{"formula": "Ni4Hf4S11", "sg": "P-3m1", "xc": "DFT-r2SCAN", "remark": "the magnetic order is undecided", "largest atomic magnetic moment [μB]": 0.17, "saturation magnetization [T]": 0.00, "unsigned degree of spin polarisation at E_F [%]": 0.0, "energy advantage of parallel spin alignment over the best alternative arrangement [meV per magnetic atom]": 0.0}
{"formula": "Li2NiO2F", "sg": "Immm", "xc": "r2SCAN+U", "largest atomic magnetic moment [μB]": 1.02, "saturation magnetization [T]": 0.00, "energy advantage of parallel spin alignment over the best alternative arrangement [meV per magnetic atom]": -41}
{"formula": "fcc cobalt monohydride", "lab value": "ordered moment 1.3 μB (powder, for Co)", "xc": "DFT-r2SCAN", "largest atomic magnetic moment [μB]": 1.55, "saturation magnetization [T]": 0.00, "energy advantage of parallel spin alignment over the best alternative arrangement [meV per magnetic atom]": -38}
{"formula": "ZnNi2F6", "sg": "P-31m", "xc": "r2SCAN+rVV10", "largest atomic magnetic moment [μB]": 1.71, "saturation magnetization [T]": 0.00, "energy advantage of parallel spin alignment over the best alternative arrangement [meV per magnetic atom]": -1}
{"formula": "ordered Sr0.5Ca0.5MoO3", "sg": "Pmc2_1", "xc": "DFT-r2SCAN", "largest atomic magnetic moment [μB]": 0.84, "saturation magnetization [T]": 0.00, "unsigned degree of spin polarisation at E_F [%]": 0.0}
{"formula": "nickel(III) fluoride", "sg": "Imma", "xc": "r2SCAN+U", "largest atomic magnetic moment [μB]": 1.34, "saturation magnetization [T]": 0.19, "unsigned degree of spin polarisation at E_F [%]": 100, "energy advantage of parallel spin alignment over the best alternative arrangement [meV per magnetic atom]": 23}
{"formula": "Fe2NiPd", "sg": "Pmmm", "xc": "DFT-r2SCAN", "largest atomic magnetic moment [μB]": 3.08, "saturation magnetization [T]": 1.64, "unsigned degree of spin polarisation at E_F [%]": 54, "energy advantage of parallel spin alignment over the best alternative arrangement [meV per magnetic atom]": 40.3}
{"formula": "niobium iron antimonide", "sg": "P6_3mc", "xc": "DFT-r2SCAN", "largest atomic magnetic moment [μB]": 1.74, "saturation magnetization [T]": 0.00, "energy advantage of parallel spin alignment over the best alternative arrangement [meV per magnetic atom]": -74}
{"formula": "K2FeSbSe4", "sg": "C2/m", "xc": "r2SCAN+rVV10", "largest atomic magnetic moment [μB]": 3.33, "saturation magnetization [T]": 0.00, "energy advantage of parallel spin alignment over the best alternative arrangement [meV per magnetic atom]": -570}
{"formula": "FrFeF4", "sg": "P4/mmm", "xc": "r2SCAN+U", "largest atomic magnetic moment [μB]": 4.02, "saturation magnetization [T]": 0.00, "energy advantage of parallel spin alignment over the best alternative arrangement [meV per magnetic atom]": -103}
{"formula": "CuGaF6", "sg": "P2_1/c", "xc": "DFT-PBE", "largest atomic magnetic moment [μB]": 0.94, "saturation magnetization [T]": 0.00, "energy advantage of parallel spin alignment over the best alternative arrangement [meV per magnetic atom]": -171}
{"formula": "Ba2Ag3O4Br2", "sg": "I4/mmm", "xc": "rev-vdW-DF2", "largest atomic magnetic moment [μB]": 0.31, "saturation magnetization [T]": 0.00, "unsigned degree of spin polarisation at E_F [%]": 0.0, "energy advantage of parallel spin alignment over the best alternative arrangement [meV per magnetic atom]": -32}
{"formula": "manganomanganic oxide", "sg": "Pbam", "lab value": "Mn3O4 (I41/amd): ordered moment 4.2 μB (give or take 0.1, for Mn²⁺ on the tetrahedral site, the largest, at 10 K, by neutron diffraction, on a powder of the natural mineral); Mn3O4 (body-centred tetragonal, I41/amd): saturation magnetisation 0.274 T (0 K)", "xc": "r2SCAN+U", "largest atomic magnetic moment [μB]": 4.13, "saturation magnetization [T]": 0.00, "energy advantage of parallel spin alignment over the best alternative arrangement [meV per magnetic atom]": -27.5}
{"formula": "U4As3", "sg": "I-43d", "xc": "DFT-PBE", "largest atomic magnetic moment [μB]": 2.16, "saturation magnetization [T]": 0.80, "unsigned degree of spin polarisation at E_F [%]": 70, "energy advantage of parallel spin alignment over the best alternative arrangement [meV per magnetic atom]": 24}
{"formula": "Na2Mn4Cl11", "sg": "C2/m", "xc": "r2SCAN+U", "remark": "the magnetic order is undecided", "largest atomic magnetic moment [μB]": 4.42, "saturation magnetization [T]": 0.55, "unsigned degree of spin polarisation at E_F [%]": 100, "energy advantage of parallel spin alignment over the best alternative arrangement [meV per magnetic atom]": 1}
{"formula": "Mg2Cr(PO4)2", "sg": "P2_1/c", "xc": "r2SCAN+U", "remark": "the magnetic order is undecided", "largest atomic magnetic moment [μB]": 3.14, "saturation magnetization [T]": 0.27, "energy advantage of parallel spin alignment over the best alternative arrangement [meV per magnetic atom]": 0.0}